DFT results

Compound, Space group, Method, Remark, Result, lab value
Zn2Si2BN5, P21, DFT (r2SCAN), -, formation energy per atom -0.91 eV atom⁻¹, -
V3BC, "Cmcm, #63", DFT (r2SCAN), -, K_0 247 GPa, -
AuPClF3, P21/m, r2SCAN+rVV10, -, V/N 17.9 Å³/atom, AuPClF3 (Pnma): volume = 19.26 Å³/atom (diffraction)
BaSb2O6, "P-31m, #162", r2SCAN+rVV10, -, modulus of rigidity (G) 44 GPa; Young's modulus (Y) 116 GPa, -
CdInGaS4, R3m, HSE06+D3, -, total magnetic moment per atom 0.00 μ_B/atom, -
ZnMnCl4, P2/m, a test of r2SCAN+U+rVV10's magnetic order (no splitting calculated), -, mean altermagnetic spin-splitting energy calculated with the HSE06 hybrid functional 0.000 eV, -
AlBO3, "C2/c, #15", DFT (r2SCAN), -, mass per unit volume 3.81 g/cm3; cohesive energy (E_coh) 6.57 eV atom⁻¹, -
SrCaY2O5, "Cmcm, #63", DFT (r2SCAN), -, V/N 14.8 Å³/atom, -
Na2ZnS2, P-42m, hybrid DFT (HSE06), -, calculated minimum direct energy gap 3.19 eV, -
SrAgBi, P63/mmc, DFT (r2SCAN), -, calculated band gap E_g 0.00 eV, -
V5SnB2, "I4/mcm, #140", DFT-PBE, -, mass per unit volume 6.50 g/cm3; ΔE vs. competing phases 106 meV/atom; cohesive energy (E_coh) 5.70 eV atom⁻¹; density of states at the Fermi level 0.63 per eV per atom, -
Ce3Ta2N6, "I4/mmm, #139", DFT (r2SCAN), -, K_0 168 GPa, -
LuHS, "P-6m2, #187", DFT (r2SCAN), -, K_0 104 GPa, -
CsCl-type CsBr, -, DD-r2SCANH with spin-orbit coupling, -, calculated band gap E_g 7.28 eV, band gap = 7.3 eV
CsK2MnO4, "I-42m, #121", r2SCAN+U, -, calculated minimum direct energy gap 2.48 eV, -
K2CoO3, Cmcm, r2SCAN+U, -, highest magnetic moment on any atom 2.85 μB; J_s 0.00 T; energy by which FM order is favored over the best competing order -327.4 meV per magnetic atom, -
ZrWC2, "R-3m, #166", DFT (r2SCAN), -, mass per unit volume 10.81 g/cm3; ΔE vs. competing phases 115 meV/atom; cohesive energy (E_coh) 7.70 eV atom⁻¹; density of states at the Fermi level 0.27 per eV per atom, -
beta-CeZnPO, -, r2SCAN+rVV10, -, highest magnetic moment on any atom 0.89 μB; J_s 0.00 T; energy by which FM order is favored over the best competing order -5 meV per magnetic atom, -
CaCoSi2O6 pyroxene, -, PBE+U, -, V/N 11.6 Å³/atom, volume = 11.09 Å³/atom (diffraction)
B2CS, "R3m, #160", DFT (r2SCAN), -, total magnetic moment per atom 0.00 μ_B/atom, -
CaCo2NiB2, "Cmmm, #65", DFT (r2SCAN), -, highest magnetic moment on any atom 0.62 μB; J_s 0.00 T; magnitude of the spin polarisation P at the Fermi energy 0.0 %; energy by which FM order is favored over the best competing order -18 meV per magnetic atom, -
BaYb2Lu2O6, Cmcm, DFT (r2SCAN), -, total magnetic moment per atom 0.00 μ_B/atom, -
ZnCoSe2, "P-4m2, #115", DFT (r2SCAN), -, highest magnetic moment on any atom 2.30 μB; J_s 0.00 T; energy by which FM order is favored over the best competing order -147 meV per magnetic atom, -
Bi4AuTe5S3, "R3m, #160", DFT (r2SCAN), the magnetic order is undecided, total magnetic moment per atom 0.08 μ_B/atom, -